Calculated properties

GGA-PBEsol run on cubic boron arsenide (space group F-43m), -1.6% (111) biaxial strain finished: cell length a = 4.724 Å, density ρ = 5.402 g/cm^3, ⟨d_NN⟩ = 2.040 Å, shortest As nearest-neighbour distance = 2.040 Å, longest As bond length in the first coordination shell = 2.062 Å, out-of-plane strain ε_⊥ for the (111) orientation = 0.393 % [lab value: unstrained BAs (zincblende, F-43m): a = 4.776 Å (298 K), density = 5.22 g/cm³ (300 K)]
GGA-PBEsol run on tetragonal perovskite lead titanate, under an applied pressure of 8 GPa finished: cell length a = 3.859 Å, density ρ = 8.601 g/cm^3, ⟨d_NN⟩ = 2.018 Å, shortest Pb nearest-neighbour distance = 2.566 Å, longest Pb bond length in the first coordination shell = 2.737 Å [lab value: PbTiO3 (P4mm) at ambient pressure: density = 7.9 g/cm³ (single crystal); PbTiO3 (tetragonal perovskite, P4mm) at ambient pressure: a = 3.904, c = 4.15 Å (298 K)]
GGA-PBEsol run on wurtzite boron nitride finished: cell length a = 2.542 Å, lattice parameter c = 4.205 Å, density ρ = 3.501 g/cm^3, ⟨d_NN⟩ = 1.560 Å, average nearest-neighbor distance around B (CN = 4) = 1.564 Å [lab value: a = 2.55, c = 4.213 Å (w-BN, 298 K, X-ray structural analysis), density = 3.48 g/cm³ (wurtzite, 300 K)]
GGA-PBEsol run on B2 YAg finished: cell length a = 3.585 Å, density ρ = 7.094 g/cm^3, ⟨d_NN⟩ = 3.104 Å [lab value: a = 3.62 Å (CsCl type, 298 K)]
GGA-PBEsol run on α-quartz SiO2 (space group P3121), at 4 GPa finished: cell length a = 4.779 Å, lattice parameter c = 5.318 Å, density ρ = 2.845 g/cm^3, ⟨d_NN⟩ = 1.617 Å, shortest Si nearest-neighbour distance = 1.617 Å, longest Si bond length in the first coordination shell = 1.624 Å [lab value: SiO2 (α quartz, P3121) at ambient pressure: a = 4.9, c = 5.39 Å (298 K); SiO2 (α-quartz (low quartz), P3121) at ambient pressure: density = 2.65 g/cm³]
GGA-PBEsol run on O3-NaRhO2, -4.5% (0001) biaxial strain finished: cell length a = 2.981 Å, lattice parameter c = 15.92 Å, density ρ = 6.417 g/cm^3, ⟨d_NN⟩ = 2.109 Å, shortest O nearest-neighbour distance = 2.036 Å, longest O bond length in the first coordination shell = 2.036 Å [lab value: unstrained NaRhO2 (R-3m): a = 3.097, c = 15.527 Å (diffraction)]
GGA-PBEsol run on layered LiCoO2 (space group R-3m), at 5 GPa finished: cell length a = 2.795 Å, lattice parameter c = 13.58 Å, density ρ = 5.306 g/cm^3, ⟨d_NN⟩ = 1.936 Å, shortest Co nearest-neighbour distance = 1.898 Å, longest Co bond length in the first coordination shell = 1.898 Å [lab value: LiCoO2 (HT-LCO, layered, R-3m) at ambient pressure: a = 2.816, c = 14.08 Å; LiCoO2 (layered rhombohedral, R-3m) at ambient pressure: density = 5.05 g/cm³]
GGA-PBEsol run on titanium nitride (TiN), under an applied pressure of 10 GPa finished: cell length a = 4.161 Å, density ρ = 5.704 g/cm^3, ⟨d_NN⟩ = 2.081 Å, shortest N nearest-neighbour distance = 2.081 Å, longest N bond length in the first coordination shell = 2.081 Å, relative volume change = -3.068 % [lab value: TiN (B1, Fm-3m) at ambient pressure: density = 5.39 g/cm³ (298 K, composition about TiN0.97); TiN (cubic, Fm-3m) at ambient pressure: a = 4.24 Å (298 K)]
GGA-PBEsol run on half-Heusler MgNiSb (space group F-43m) finished: cell length a = 6.012 Å, density ρ = 6.258 g/cm^3, ⟨d_NN⟩ = 2.603 Å [lab value: a = 6.04 Å]
GGA-PBEsol run on GeSi7 (space group R3m) finished: cell length a = 3.862 Å, lattice parameter c = 37.83 Å, density ρ = 2.745 g/cm^3, ⟨d_NN⟩ = 2.357 Å
GGA-PBEsol run on zincblende boron phosphide, [111] axis strained uniaxially by -1% finished: cell length a = 4.508 Å, density ρ = 3.029 g/cm^3, ⟨d_NN⟩ = 1.943 Å, shortest P nearest-neighbour distance = 1.943 Å, longest P bond length in the first coordination shell = 1.955 Å, mean transverse normal strain = 0.099 % [lab value: unstrained BP (cubic, F-43m): density = 2.9 g/cm³ (298 K); unstrained BP (sphalerite, F-43m): a = 4.538 Å (298 K, low-temperature form)]
GGA-PBEsol run on aluminum nitride (AlN), -1% (0001) biaxial strain finished: cell length a = 3.090 Å, lattice parameter c = 5.026 Å, density ρ = 3.276 g/cm^3, ⟨d_NN⟩ = 1.885 Å, shortest Al nearest-neighbour distance = 1.885 Å, longest Al bond length in the first coordination shell = 1.904 Å [lab value: unstrained AlN (P63mc): a = 3.112, c = 4.98 Å; unstrained AlN (hexagonal, P63mc): density = 3.255 g/cm³ (298 K)]
GGA-PBEsol run on rocksalt sodium bromide (space group Fm-3m), under an applied pressure of 2 GPa finished: cell length a = 5.768 Å, density ρ = 3.562 g/cm^3, ⟨d_NN⟩ = 2.884 Å, shortest Na nearest-neighbour distance = 2.884 Å, longest Na bond length in the first coordination shell = 2.884 Å, relative volume change = -7.319 % [lab value: NaBr (Fm-3m) at ambient pressure: a = 5.973 Å (299 K, X-ray diffraction); NaBr (NaCl structure, Fm-3m) at ambient pressure: density = 3.2 g/cm³]
GGA-PBEsol run on cadmium telluride (CdTe) finished: cell length a = 6.493 Å, density ρ = 5.824 g/cm^3, ⟨d_NN⟩ = 2.812 Å, minimum nearest-neighbour distance for Cd = 2.812 Å [lab value: a = 6.477 Å, density = 5.86 g/cm³ (cubic)]
GGA-PBEsol run on NiAs-type nickel(II) sulfide, [1-100] axis strained uniaxially by -2.4% finished: cell length a = 3.359 Å, lattice parameter c = 5.095 Å, density ρ = 5.937 g/cm^3, ⟨d_NN⟩ = 2.308 Å, shortest Ni nearest-neighbour distance = 2.308 Å, longest Ni bond length in the first coordination shell = 2.548 Å [lab value: unstrained NiS (NiAs type, P63/mmc): a = 3.45, c = 5.37 Å (0 K, low-temperature antiferromagnetic phase, at absolute zero), density = 5.5 g/cm³]
GGA-PBEsol run on B2 MgLa finished: cell length a = 3.909 Å, density ρ = 4.538 g/cm^3, ⟨d_NN⟩ = 3.385 Å [lab value: a = 3.973 Å (CsCl type)]
GGA-PBEsol run on GaAl3N4 (space group P-4m2), +1% uniaxial strain along [001] finished: cell length a = 3.109 Å, lattice parameter c = 8.883 Å, density ρ = 3.998 g/cm^3, ⟨d_NN⟩ = 1.903 Å, shortest Al nearest-neighbour distance = 1.894 Å, longest Al bond length in the first coordination shell = 1.902 Å
GGA-PBEsol run on AlB2-type yttrium diboride (space group P6/mmm) finished: cell length a = 3.273 Å, lattice parameter c = 3.823 Å, density ρ = 5.173 g/cm^3, ⟨d_NN⟩ = 2.156 Å, shortest B nearest-neighbour distance = 1.890 Å, longest B bond length in the first coordination shell = 1.890 Å [lab value: a = 3.3 Å (AlB2 type), density = 5.07 g/cm³ (AlB2 type, calculated from lattice constants, X-ray density)]
GGA-PBEsol run on rock-salt ScAs (space group Fm-3m) finished: cell length a = 5.417 Å, density ρ = 5.010 g/cm^3, ⟨d_NN⟩ = 2.708 Å, shortest As nearest-neighbour distance = 2.708 Å, longest As bond length in the first coordination shell = 2.708 Å [lab value: a = 5.48 Å (NaCl type)]
GGA-PBEsol run on face-centered cubic technetium finished: cell length a = 3.829 Å, density ρ = 11.58 g/cm^3, ⟨d_NN⟩ = 2.708 Å [lab value: Tc (P63/mmc): density = 11.46 g/cm³ (293 K, macroscopic)]
GGA-PBEsol run on zinc-blende InP (space group F-43m), at 3 GPa finished: cell length a = 5.795 Å, density ρ = 4.977 g/cm^3, ⟨d_NN⟩ = 2.509 Å, shortest P nearest-neighbour distance = 2.509 Å, longest P bond length in the first coordination shell = 2.509 Å, relative volume change = -3.978 % [lab value: InP (F-43m) at ambient pressure: density = 4.8 g/cm³ (given as specific gravity); InP (cubic, F-43m) at ambient pressure: a = 5.87 Å (single crystal)]
r²SCAN run on barium carbonate (BaCO3) (space group R3m), [0001] axis strained uniaxially by +4.5% finished: cell length a = 5.317 Å, density ρ = 4.286 g/cm^3, ⟨d_NN⟩ = 1.584 Å, shortest O nearest-neighbour distance = 1.294 Å, longest O bond length in the first coordination shell = 1.294 Å [lab value: unstrained BaCO3 (witherite, Pnma): density = 4.3 g/cm³]
r²SCAN run on calcite LuBO3 (space group R-3c) finished: cell length a = 4.927 Å, lattice parameter c = 16.18 Å, density ρ = 6.847 g/cm^3, ⟨d_NN⟩ = 1.552 Å [lab value: a = 4.914, c = 16.21 Å (powder diffraction); LuBO3 (phase not stated): density = 6.9 g/cm³]
GGA-PBEsol run on white tin (tin), -0.8% (001) biaxial strain finished: cell length a = 5.782 Å, lattice parameter c = 3.178 Å, density ρ = 7.422 g/cm^3, ⟨d_NN⟩ = 2.998 Å, shortest Sn nearest-neighbour distance = 2.998 Å, longest Sn bond length in the first coordination shell = 3.178 Å [lab value: unstrained Sn (beta-Sn, tetragonal, I41/amd): a = 5.83, c = 3.182 Å (powder, XRD); unstrained Sn (white tin, I41/amd): density = 7.28 g/cm³ (293 K)]